DFT results

We ran r2SCAN meta-GGA on LuZrRhZn [P4/nmm] and found that its magnetization M is 0.0 μ_B/atom.

We ran r2SCAN meta-GGA on YCrFeSi2 [P4/nmm] and found that its maximum local moment m_max is 2.86 Bohr magnetons, its saturation magnetization is 0.00 T, its magnitude of the spin polarization at the Fermi level is 0.0 % and its energy by which FM order is favored over the best competing order is -151 meV per magnetic atom.

When CaMn(BO3)2 [R-3] is calculated with r²SCAN+U, the maximum local moment m_max is 2.66 Bohr magnetons, the saturation magnetization is 0.00 T and the energy by which FM order is favored over the best competing order is -1 meV per magnetic atom.

When Ti6Ga2Ge [P-62m] is calculated with r2SCAN meta-GGA, the V/N is 16 Å³ per atom.

When CsBiF4 [P63/mmc] is calculated with HSE06 hybrid DFT, the formation enthalpy is -2.6 eV atom⁻¹.

We ran r2SCAN meta-GGA on Na5NiO3Se [Pmc2_1] and found that its magnetization M is 0.0 μ_B/atom.

When a (100)-oriented CsCl-type ScCd surface is calculated with r2SCAN meta-GGA, the surface energy is 1.4 J m⁻².

When CsCd2PBr2 [P-4m2] is calculated with r2SCAN meta-GGA, the magnetization M is 0.0 μ_B/atom.

When Ag2BaGaTe4 [I-42m] is calculated with r2SCAN meta-GGA, the mass density is 6.07 g/cc, the energy relative to the most stable decomposition products is 41 meV/atom, the energy of cohesion is 3.15 eV atom⁻¹ and the DOS at the Fermi level is 0.44 per eV per atom.

We ran r2SCAN meta-GGA on AuRuF6 [P-1] and found that its maximum local moment m_max is 1.18 Bohr magnetons, its saturation magnetization is 0.00 T and its energy by which FM order is favored over the best competing order is -12 meV per magnetic atom.

We ran r²SCAN+rVV10 on CsSb2S4 [P-1] and found that its mass density is 4.25 g/cc, its energy relative to the most stable decomposition products is -13 meV/atom and its energy of cohesion is 3.32 eV atom⁻¹.

When KCuMnS2 [P4_2/mmc] is calculated with r2SCAN meta-GGA, the maximum local moment m_max is 3.95 Bohr magnetons, the saturation magnetization is 0.00 T and the energy by which FM order is favored over the best competing order is -165 meV per magnetic atom.

When As8P8Te4 [P-1] is calculated with r2SCAN meta-GGA (remark: the crystal is unstable), the energy released on O2 uptake is 5.97 eV per molecule.

We ran r²SCAN+rVV10 on LiAgPdI6 [C2/c] and found that its mass density is 5.70 g/cc, its energy relative to the most stable decomposition products is 11 meV/atom and its energy of cohesion is 2.44 eV atom⁻¹.

When lutetium orthoaluminate [Cmcm] is calculated with r2SCAN meta-GGA, the magnetization M is 0.0 μ_B/atom.

We ran r2SCAN meta-GGA on calcium superoxide [I4/mmm] and found that its formation enthalpy is -1.2 eV atom⁻¹.

Experiment gives YBO3 (monoclinic pseudo-vaterite, C2/c) a bulk modulus of 164 GPa (high-pressure powder XRD). We ran PBEsol, Reuss's bound at 300 K on yttrium orthoborate [R-3c] and found that its PBEsol Reuss bulk modulus K_R at 300 K is 137.2 GPa.

We ran r2SCAN meta-GGA on TiRu2Zn [Fm-3m] and found that its mass density is 9.45 g/cc, its energy relative to the most stable decomposition products is 101 meV/atom, its energy of cohesion is 5.06 eV atom⁻¹ and its DOS at the Fermi level is 1.35 per eV per atom.

We ran r2SCAN meta-GGA on BaSnS3 [Pnma] and found that its V/N is 25 Å³ per atom.

When Ti2InC MAX phase is calculated with r²SCAN+rVV10, the V/N is 15 Å³ per atom.

In the lab, AgCuS (Pmc21) shows a volume of 17.63 Å³/atom (120 K, diffraction). We ran the learned potential PET-MAD, at its own relaxed structure and not DFT's on AgCuS [P21/c] and found that its MLIP-relaxed volume is 17.94 Å³ per atom, its ML-potential formation energy E_form is -0.145 eV atom⁻¹ and its energy above competing phases from a machine-learned potential is 37 meV/atom.

When ScF3 (Pm-3m) is measured, the formation enthalpy is -1658 kJ/mol (298 K). We ran r2SCAN meta-GGA on scandium(III) fluoride [I-4] and found that its formation enthalpy is -4.1 eV atom⁻¹.

When Th2RuC2 [I4/mmm] is calculated with r2SCAN meta-GGA, the formation enthalpy is -0.4 eV atom⁻¹.

When pyrochlore Y2Mn2O7 is calculated with r²SCAN+U, the mass density is 5.45 g/cc and the energy relative to the most stable decomposition products is -54 meV/atom.